[PW91] tetragonal HfO2(100) slab, 9.0 Å thick film (remark: doubtful: it includes the strain energy of another functional's geometry): specific surface energy = 1.53 J/m²
[GGA-PBEsol] Ga2CdO4 spinel, N dopant on an O site (NO), x_N = 12.5%: total spin moment per cell = 1 μB, maximum atom-resolved spin moment = 0.403 μB
[r²SCAN] Pb3SSe2 (#71): atomic volume = 28.5 Å³/atom
[GGA-PBEsol] ordered Hf0.25Zr0.75N (#166): length of lattice vector a = 3.209 Å, c = 31.45 Å
[GGA-PBEsol] AlSb: length of lattice vector a = 6.157 Å, density = 4.233 g cm⁻³, ⟨d_NN⟩ = 2.666 Å, shortest interatomic distance d_min = 2.666 Å; vs experiment: a = 6.136 Å (sphalerite, 298 K), density = 4.218 g/cm³ (sphalerite)
[r²SCAN] VNbSe4 (P21/c), (001) surface, 11.5 Å film (remark: doubtful): E_vac − E_F = 5.18 eV
[GGA-PBE] SrZnPF (P4/nmm), (100) surface, 6.1 Å film: EA = 3.06 eV
[GGA-PBE] Mo2Ti2CN(100) slab (#44), 4.2 Å thick film: E_vac − E_F = 3.78 eV
[GGA-PBE] PbCdSSe(11-20) slab (#160), 6.1 Å thick film: EA = 3.03 eV
[GGA-PBE] Mg2Ni3P (R-3m), neutral P vacancy, 24-atom cell, from the pure elements: E_f = 2.65 eV
[MACE-MPA-0+D3(BJ) (machine-learned potential)] Sn2ZrHfSr4O12 (#87): formation enthalpy = -3.03 eV atom⁻¹
[mBJ] ordered Mg0.75Zn0.25S (#65): m_e* = 0.34 m_0
[GGA-PBE] Cd4YSbO4 (#123): length of lattice vector a = 4.745 Å, c = 8.203 Å, density = 6.513 g cm⁻³, ⟨d_NN⟩ = 2.341 Å, average bond length from O to its 4 closest atoms = 2.334 Å
[GGA-PBEsol] SnHfCd2O6 (#8): mixing energy relative to CdSnO3 and CdHfO3 in the C2/m structure = 7.133 meV/atom
[DFT-LDA] InSbTe3 (R3m), sheet, 2 layers (remark: doubtful): DOS within ~0.2 eV of E_F = 0.132 states/eV per atom
[GGA-PBEsol] IrPtCoAl3 (P4mm), (110) surface, 6.1 Å film: DOS within ~0.2 eV of E_F = 0.732 states/eV per atom
[r²SCAN] MoW2Ge2Si4 (#44): calculated band gap = 0.00 eV
[GGA-PBE] Ce2O2Te(101) slab (#139), 3.9 Å thick film: specific surface energy = 0.68 J/m²
[GGA-PBEsol] ordered Hf0.5Zr0.5O2(010) slab (#11), 7.2 Å thick film: specific surface energy = 1.14 J/m²
[GGA-PBEsol] CdO(001) slab (#225), 9.4 Å thick film (remark: doubtful): E_vac − E_F = 4.96 eV
[PBE+D3(BJ)] ordered MoS1.25Se0.75 (#156): length of lattice vector a = 3.195 Å, c = 24.66 Å
[GGA-PBEsol] Ag9In2Sn (P2/m): length of lattice vector a = 5.925 Å, lattice constant b = 4.073 Å, c = 9.357 Å
[PET-OMAD-S (machine-learned potential)] TiGeSi(010) slab (#43), 10.8 Å thick film: specific surface energy = 1.85 J/m²
[HSE06@PBE] Ga3Se2S (Cm), sheet, 2 layers (remark: doubtful): EA = 3.83 eV
[GGA-PBEsol] CdZnC2O6 (#148), neutral C monovacancy (VC), 40-atom supercell (remark: doubtful: the cell isn't fully relaxed): total spin moment per cell = 2 μB, maximum atom-resolved spin moment = 0.604 μB
[GGA-PBEsol] rock-salt RbF (#225), O dopant on a F site (OF), 1-in-16 replacement: length of lattice vector a = 5.616 Å, ⟨d_NN⟩ (dopant site, 6-fold coordination) = 2.838 Å, ΔV/V (per-atom volumes) = 0.370 %
[PET-MAD-S 1.6 (machine-learned potential)] Ti5WC6 (#2), B dopant on a C site (BC) (next to 4 Ti and 2 W), 1-in-18 replacement: substitution energy E_sub = 0.42 eV
[MACE-MPA-0 (machine-learned potential)] ordered Ge0.25Si0.75 (#115), P dopant on a Ge site (PGe), 1-in-8 replacement: substitution energy E_sub = -0.12 eV
[GGA-PBE] VO2 (Pnma), (010) surface, 7.7 Å film: maximum atom-resolved spin moment = 1.203 μB
[GGA-PBE] delta-WN (P-6m2), (11-20) surface, 5.7 Å film: E_vac − E_F = 4.47 eV; vs experiment: WN (phase not stated): work function = 5 eV
[RPBE] GeSi2N4 (Pm), neutral N vacancy (site 2 of 8), 28-atom cell, from the pure elements (remark: doubtful: it includes the strain energy of another functional's geometry): E_f = 2.90 eV
[HSE06@PBE] MgZn3O4 (Cm), (010) surface, 4.9 Å film: calculated band gap = 3.64 eV; vs experiment: MgZn3O4 (alloy, P63mc): band gap = 3.83 eV (film, optical absorption)